compound	symmetry	case	lab value	method	remark	net magnetization [μB/atom]
Ba1 Co1 O8 S1 Se1	Cm	two-up, one-down spin sequence	-	DFT (LDA)	-	0.1
Pd1 Pt1 Sb2 Tm2	P4̄m2	-	-	DFT-HSE06	-	0.7
VPd6In	P4/mmm	at 2.5 GPa	-	r2SCAN+D3(BJ)	-	0.1
Al1 Co1 Mn1 Rh1	P4̄2m	-	-	DFT-r2SCAN	-	1.1
Au1 Ce1 Ge1	P6₃mc	-	-	DFT-r2SCAN	-	0.3
Mn3 Sn1	P6₃/mmc	-	-	DFT (LDA)	-	1.1
Ga1 Ge2 Ni9	I4/mmm	I4/mmm-ordered, unlike-pair fraction 56%	-	DFT-PBEsol	-	0.0
disodium hexafluoroiridate	P3̄1m	under biaxial strain of +1% in the (0001) plane, other dimensions fixed	-	r2SCAN+rVV10	-	0.1
Co2 P2 Ti1	I4/mmm	-	-	DFT-PBEsol	-	0.2
Fe1 Mn14 Sn1	Amm2	-	-	DFT-r2SCAN	-	3.4
C8 Si6 Ta1 V1	Pm	under uniaxial strain of -3% in the [100] direction	-	DFT-PBEsol	-	0.1
VZr3S7Se	P3m1	-	-	TM	-	0.1
VPt4S3Se7	P3m1	-	-	rev-vdW-DF2	-	0.1
TiNbCu4Al2	P4/mmm	-1% biaxial strain in the (001) plane	-	DFT-r2SCAN	doubtful	0.2
Cr1 F6 Pt1	P3̄1c	-	-	r2SCAN+rVV10	-	0.5
Co1 Pd2 Pt1	Pmm2	-	-	WC	-	0.7
Bi1 F9 Ni2	P321	-	-	DFT-HSE06	-	0.2
Cs2NaTbCl6	Fm-3m	-	-	r2SCANh	-	0.6
Fe3 Mn1 Ni3 Pt1	Imm2	under biaxial strain of -1% in the (001) plane	-	DFT-r2SCAN	-	1.9
gallium iron oxide	P6₃/mmc	-	FeGaO3 (orthorhombic Pc2_1n, Pna21): saturation moment per atom 0.09 μB (ceramic, 5 K, vibrating sample magnetometry)	DFT-PBEsol	-	1.0
Co12 Mo2 Ta1 W1	P6̄m2	-	-	DFT-PBEsol	-	0.1
Co3AgAl4	P3m1	on the lattice of Co3CuAl4	-	DFT-r2SCAN	-	0.6
Co3 Cu1 In1 Sb1	P3m1	-	-	vdW-DF-cx	-	0.2
Bi2 Li1 O6 Ru1	R3	-	-	DFT-r2SCAN	not the ground state	0.3
Re3 Se2 Te4	P6̄m2	-	-	rVV10	-	0.2
Ga5 Mn2	P4/mbm	under biaxial strain of +3.6% in the (110) plane	unstrained Ga5 Mn2 (P4/mbm): saturation moment per atom 0.3871 μB (magnetisation measurement)	DFT-HSE06	-	1.0
PdNi2Zn	P4/mmm	on the lattice of PdNi2Al	-	DFT-PBEsol	-	0.3
As1 O16 P3 Sc2 V2	Cm	FM	-	TASK	-	0.2
Ag1 Co3 Nb1 Ni1	R3m	-	-	DFT-r2SCAN	-	0.7
Ba2 Fe3 O8 Y1	P4/mmm	under biaxial strain of -2.25% in the (100) plane	-	DFT-HSE06	-	1.1
As1 Mn1 Rb1	P4/nmm	-	-	DFT-HSE06	-	0.0
Co1 Fe5 Pt6	Cmmm	-	-	WC	-	1.6